Calculated properties

According to DFT (r2SCAN), As₄Mg₃Rb₂Si (space group No. 21) has a formation enthalpy of -0.70 eV atom⁻¹.
According to DFT (r2SCAN), LiP₂RbS₆ (space group No. 5) has a formation enthalpy of -0.70 eV atom⁻¹.
At the r²SCAN+rVV10 level, gold(I) chloride (space group No. 67) shows a formation enthalpy of -0.29 eV atom⁻¹. In the lab, AuCl (I41/amd) shows a formation enthalpy of -35 kJ/mol (298 K, thermochemical tables).
At the DFT (r2SCAN) level, LiZnIn₃P₄ (lithium zinc indium phosphide) (space group No. 115) shows a formation enthalpy of -0.44 eV atom⁻¹.
According to DFT (PBEsol), intermetallic HfNiBe (space group No. 62) has a formation enthalpy of -0.42 eV atom⁻¹.
At the r²SCAN+rVV10 level, Ni₅Os₃Ta₄Te₈ (nickel osmium tantalum telluride) (space group No. 1) shows a formation enthalpy of -0.30 eV atom⁻¹.
According to DFT (r2SCAN), SrPdF₆ (strontium palladium fluoride) (space group No. 166) has a formation enthalpy of -2.57 eV atom⁻¹.
At the DFT (r2SCAN) level, Heusler Cu₂InLu (space group No. 225) shows a formation enthalpy of -0.35 eV atom⁻¹.
At the r²SCAN+rVV10 level, TlAuBr₄ (thallium gold bromide) (space group No. 12) shows a formation enthalpy of -0.47 eV atom⁻¹.
According to DFT (r2SCAN), Co₅Ga₄Ge₃ (cobalt gallium germanide) (space group No. 166) has a formation enthalpy of -0.12 eV atom⁻¹.
According to DFT (r2SCAN), CuCdO2 (space group Pmma) has a formation enthalpy of -0.95 eV atom⁻¹.
According to r²SCAN+rVV10, K2HfS3 (space group Cmc21) has a formation enthalpy of -1.72 eV atom⁻¹.
At the r²SCAN0 level, Ba2MgF6 (space group I4/m) shows a formation enthalpy of -4.11 eV atom⁻¹.
According to r²SCAN+rVV10, BNbS (space group No. 187) has a formation enthalpy of -1.06 eV atom⁻¹.
At the r²SCAN+rVV10 level, CsLiHgSe₂ (cesium lithium mercury selenide) (space group No. 119) shows a formation enthalpy of -1.06 eV atom⁻¹.
According to r²SCAN+rVV10, MgCdS₂ (magnesium cadmium sulfide) (space group No. 156) has a formation enthalpy of -1.21 eV atom⁻¹.
At the DFT (r2SCAN) level, CN (space group No. 58) shows a formation enthalpy of 0.40 eV atom⁻¹.
At the DFT (r2SCAN) level, Mo2ReAlSi5 (space group I4mm) shows a formation enthalpy of -0.48 eV atom⁻¹.
At the DFT (r2SCAN) level, intermetallic Na₂Ba₂Pt₁₂Ga₃ (space group No. 12) shows a formation enthalpy of -0.60 eV atom⁻¹.
According to r²SCAN+D4, Br₄H₄N₂Se₆ (space group No. 2) has a formation enthalpy of -0.10 eV atom⁻¹.
According to DFT (r2SCAN), BLiSi (space group No. 62) (NM calculation) has a formation enthalpy of -0.09 eV atom⁻¹.
At the DFT (r2SCAN) level, TiFeBeSi (titanium iron beryllium silicide) (space group No. 216) shows a formation enthalpy of -0.37 eV atom⁻¹.
At the r²SCAN+D4 level, I₆Li₂Mo₃Te₇ (space group No. 143) shows a formation enthalpy of -0.44 eV atom⁻¹.
At the DFT (r2SCAN) level, intermetallic Ta₄Zn₁₁ (space group No. 139) (NM calculation) shows a formation enthalpy of 0.05 eV atom⁻¹.
According to DFT (r2SCAN), LaPt2Ge2 (space group P4/nmm) has a formation enthalpy of -1.03 eV atom⁻¹.
According to r²SCAN+rVV10, B₂SSe (space group No. 156) has a formation enthalpy of -0.32 eV atom⁻¹.
At the DFT (r2SCAN) level, SrMnAs₂ (strontium manganese arsenide) (space group No. 129) shows a formation enthalpy of -0.90 eV atom⁻¹.
According to DFT (r2SCAN), BaSr₂Ag₃P₃ (barium strontium silver phosphide) (space group No. 182) has a formation enthalpy of -0.88 eV atom⁻¹.
According to DFT (r2SCAN), Li8Hg3S7 (space group C2/m) has a formation enthalpy of -1.07 eV atom⁻¹.
At the DFT (r2SCAN) level, Li₅TcO₆ (lithium technetium oxide) (space group No. 12) shows a formation enthalpy of -1.99 eV atom⁻¹.
At the DFT (r2SCAN) level, ThSiS (space group I4/mmm) shows a formation enthalpy of -1.50 eV atom⁻¹.
At the hybrid DFT (HSE06) level, Ba₂CdWO₆ (barium cadmium tungsten oxide) (space group No. 148) shows a formation enthalpy of -2.42 eV atom⁻¹.